compound; symmetry; system; theory; remark; result; experiment
karrooite (magnesium dititanate); Cmcm, No. 63; -; SevenNet-l3i5 (machine-learned potential); without LO-TO splitting; highest-frequency Γ mode without LO–TO splitting 752 cm-1; highest zone-centre phonon 784 cm⁻¹ (at room temperature, by Raman spectroscopy, on a powder)
tetragonal VCu; P4/nmm, No. 129; external pressure of 16 GPa; CHGNet 0.3.0 (machine-learned potential); -; cell volume per atom 11.7 Å^3/atom; -
tetragonal NaAgIn2S4; I-4, No. 82; -; r2SCAN+rVV10; -; cell volume per atom 25.2 Å^3/atom; -
orthorhombic Ti3MoSi2; Cmmm, No. 65; -; hybrid DFT (HSE06); without LO-TO splitting; highest-frequency Γ mode without LO–TO splitting 382 cm-1; -
trigonal Cu2InSb2; P-3m1, No. 164; -; PET-OMat-S (machine-learned potential); "doubtful: it relaxed to a cell whose proportions differ from the given one's by over 8%; without LO-TO splitting"; highest-frequency Γ mode without LO–TO splitting 184 cm-1; -
Rb2LiRhBr6; P-3m1; -; DFT (r2SCAN); -; cell volume per atom 30.3 Å^3/atom; -
cubic HfNiCuIn; F-43m, No. 216; -; PET-OMat-S (machine-learned potential); -; min. optical phonon freq. at Γ (imag. as negative) 125.5 cm-1; -
NaTaN2; I-42d; -; MS-B86bl; -; cell volume per atom 16.0 Å^3/atom; -
KTlH2F4; I422; -; B3LYP; -; bulk elastic modulus 25 GPa; -
Cs2SI4Br2; I4/mmm; -; PET-MAD-S 1.6 (machine-learned potential); -; "Voigt–Reuss–Hill shear modulus 6.16 GPa; Hill-averaged Young's modulus 15.57 GPa; stiffness matrix element C11 21.66 GPa; stiffness matrix element C12 4.53 GPa; stiffness matrix element C13 7.56 GPa; stiffness matrix element C33 16.60 GPa"; -
alpha′-Ag3In; Pm-3m, No. 221; sheared by +1.8% between the [110] and [001] axes; DFT (PBEsol); -; "DOS near E_F (about ±0.2 eV) 0.295 states/eV per atom; average band velocity magnitude at E_F 12.19 10⁵ m/s; elastic strain energy 0.067 meV per atom; shear stress τ 0.346 GPa"; -
tetragonal Ba2MoCuN; P4/mmm, No. 123; -; vdW-DF-cx; -; cell volume per atom 25.4 Å^3/atom; -
tetragonal Cs2HfBr5I; I4mm, No. 107; +1% [110] uniaxial strain; DFT (PBEsol); -; theoretical band-gap energy 2.61 eV; -
Ti2Cr; Cmcm; at 2 GPa; DFT (r2SCAN); -; cell volume per atom 14.8 Å^3/atom; -
monoclinic lutetium sesquitelluride (Lu2Te3); P2_1/m, No. 11; -; SevenNet-0 (machine-learned potential); -; formation enthalpy -1.35 eV/atom; -
monoclinic Nb4Se3S5; Cm, No. 8; -; r2SCAN+rVV10; -; formation enthalpy -1.15 eV/atom; -